(100) Sr2Ga2O5 surface (space group Pbca), terminated by half a layer of Sr2O2, with Ga, O, O, O, Ga, SrO, SrO, Ga, O, O, O, Ga, Sr2O2 and Ga beneath, from the bulk band edges
functional: DFT-HSE06
CBM depth below vacuum: 1.14 eV

(110) Cs3NaPb4 surface (space group Cmcm), terminated by 2 Cs, with Pb beneath, from the bulk band edges
functional: DFT-HSE06
CBM depth below vacuum: 1.44 eV

(110) MnGeO4 surface (space group Cmmm), O-terminated, with Mn beneath, from the bulk band edges
functional: DFT-HSE06
CBM depth below vacuum: 6.70 eV

(010) monoclinic CsSnCl3 surface, terminated by half a layer of Cs, with SnCl beneath, from the bulk band edges
functional: DFT-HSE06
CBM depth below vacuum: 1.96 eV
experimental value: CsSnCl3 (Pm-3m): electron affinity 3.47 eV (film, IPES aligned with DFT DOS)